Crystal	Symmetry	Case	Method	Mean atomic volume [Å3/atom]	measured
2H-SiC	P63mc	-1.6% biaxial strain in the (11-20) plane	MEAM (force field)	10.1	unstrained SiC (P63mc): volume 10.34 Å³/atom (diffraction)